Simulation summary

According to PBEsol, LiAgGa2Se3Te [P1] (on the lattice of LiAgAl2Se3Te) (remark: doubtful) has a one-third of the trace of the high-frequency dielectric tensor of 8.113 and a directionally averaged long-wavelength refractive index of 2.848.
At the BEEF-vdW level, Al1 C3 In2 Nb6 [Cm] shows an E_form of -0.47 eV atom⁻¹.
At the HSE12s level, Ge2 Si3 Sn1 [I-4m2] (under an applied pressure of 2 GPa) shows a computed E_gap of 0.64 eV.
According to EAM (force field), Co1 Pt2 [Immm] has a volume of 13.6 Å³/atom.
At the HSE06 level, Al6 Rh1 Sr1 [P4/mmm] shows a density of states within about 0.2 eV of the Fermi energy of 0.315 states/eV per atom.
At the PBEsol+DMFT level, Ta3Nb2W [Cmmm] shows a max. long-lived d moment (PM state) of 0.129 μ_B, a largest instantaneous d-electron local moment of 1.734 μ_B and a mass enhancement factor of 1.049.
At the BLYP level, YCoH6 [R-3m] shows an E_form of -0.41 eV atom⁻¹.
According to HSE06, C1 La1 Ni2 P1 [Cmcm] (lattice parameters set to LaNi2PN values) has a density of states within about 0.2 eV of the Fermi energy of 0.461 states/eV per atom.
At the PBE0 level, Ba1 Ca2 O6 Se1 [R-3] (under biaxial strain of +1% in the (0001) plane) shows a volume of 14.3 Å³/atom.
As measured, Ba2Bi3 (Immm) has a volume of 38.43 Å³/atom (293 K, diffraction). At the PET-OMat-S (machine-learned potential) level, Ba2Bi3 [Immm] shows a volume of 39.8 Å³/atom.
According to PBEsol, Au1 Ca1 Sb1 Sr1 [F-43m] has a reciprocal of the direction-averaged inverse hole effective mass of 0.095 mₑ, a Voigt–Reuss–Hill shear modulus of 24.35 GPa, a Hill-averaged Young's modulus of 62.24 GPa, an elastic stiffness constant C11 of 93.10 GPa and an elastic stiffness constant C12 of 23.49 GPa.
According to SOGGA, Cu1 La1 Y1 Zn1 [F-43m] (lattice parameters set to LaYAgZn values) has a computed E_gap of 0.00 eV.
According to r²SCAN, CaRu2P2 [I4/mmm] (on the lattice of YbRu2P2) (remark: without LO-TO splitting) has a maximum zone-center phonon frequency (no LO-TO splitting) of 401 cm-1.
According to HSE06, Co1 Hf2 V3 [R-3m] (+2% [11-20] uniaxial strain) has a volume of 15.5 Å³/atom.
At the PBEsol+SOC level, SrVF6 [R-3m] shows a magnetization M of 0.12 μB/atom.
At the WC level, Ge3 Y1 [Cmcm] (-2% [010] uniaxial strain) shows a density of states within about 0.2 eV of the Fermi energy of 0.324 states/eV per atom.
At the HSE06 level, ZrTi3C4 [Pmmm] shows a computed E_gap of 0.00 eV.
At the MS-PBEl level, Hf2TiTe3H6 [Cm] shows a computed E_gap of 0.17 eV.
At the PBEsol level, ordered Ga0.5Al0.5P0.25As0.75 [Fmm2] (under biaxial strain of +0.75% in the (001) plane) shows a volume of 22.3 Å³/atom.
According to DD-RSH-CAM+SOC, Ag2VPO6 [C2/m] (at 8 GPa) has a computed E_gap of 4.37 eV.
According to HSE06+D3, TaTe2H [R3m] has a lowest zone-centre optic mode frequency (negative when imaginary) of 116.4 cm-1.
At the SevenNet-0 (machine-learned potential) level, CuHg2InSe4 [I-4] shows a lowest zone-centre optic mode frequency (negative when imaginary) of 25.05 cm-1.
At the HSE06 level, BaMgPd2Zn2 [P-3m1] (-0.5% biaxial strain in the (11-20) plane) shows a computed E_gap of 0.00 eV.
According to SCAN+rVV10, Cd1 F6 Ir1 [R-3] (remark: doubtful: it includes the strain energy of another functional's geometry) has an E_form of -1.92 eV atom⁻¹.
Measurements on unstrained GaTe (C2/m) find a highest zone-centre phonon of 284 cm⁻¹ (Raman scattering). At the rVV10 level, monoclinic GaTe [C2/m] (+3% [010] uniaxial strain) (remark: without LO-TO splitting) shows a maximum zone-center phonon frequency (no LO-TO splitting) of 258 cm-1.
At the rev-vdW-DF2 level, Al2IClBr4 [P1] shows an electron band mass of 0.90 mₑ.
According to PBEsol, Al1 As3 Ga4 N2 [R3m] has a density of states within about 0.2 eV of the Fermi energy of 0.101 states/eV per atom, a Voigt–Reuss–Hill shear modulus of 42.83 GPa, a Hill-averaged Young's modulus of 111.0 GPa, an elastic stiffness constant C11 of 143.8 GPa, an elastic stiffness constant C12 of 64.83 GPa and an elastic stiffness constant C13 of 50.79 GPa.
When unstrained TaPd3 (D022, I4/mmm) is measured, a = 3.88, c = 7.978 Å. According to r²SCAN, D022 TaPd3 (+3.6% [100] uniaxial strain) has a cell length c of 7.957 Å, a theoretical density of 13.55 g/cc, an avg. NN distance r_NN of 2.750 Å, a min. Ta–1NN distance of 2.742 Å, a longest Ta bond length in the first coordination shell of 2.848 Å and an average transverse strain of -1.285 %.
According to PET-OMAD-S (machine-learned potential), ordered ZrTa0.5Nb0.5O4F [P2] (under biaxial strain of +0.75% in the (001) plane) has an energy relative to the unstrained structure of 1.428 meV atom⁻¹ and an average in-plane stress (tensile positive) of 2.261 GPa.
Experimentally, Cu2 La1 Ni3 (P6/mmm) has a formation enthalpy of -0.2216 eV/atom (298 K). According to HSE06, Cu2 La1 Ni3 [Cmmm] has an E_form of -0.20 eV atom⁻¹.
At the r²SCAN level, Ag1 Ga1 Y2 [Fm-3m] shows a theoretical density of 6.293 g/cc, an avg. NN distance r_NN of 3.123 Å, an a-axis length of 7.212 Å and an average distance from the Ga site to its 8 nearest neighbors of 3.123 Å.
According to PET-OMat-S (machine-learned potential), As4 Ca3 Cd2 [C2/m] has a Voigt–Reuss–Hill shear modulus of 21.19 GPa, a Hill-averaged Young's modulus of 54.60 GPa, a Poisson's ratio (Voigt–Reuss–Hill average) of 0.288, a longitudinal sound speed in the polycrystalline material of 3.844 km/s, a shear sound speed (polycrystalline) of 2.097 km/s and a Debye temperature from elastic wave velocities of 239.2 K.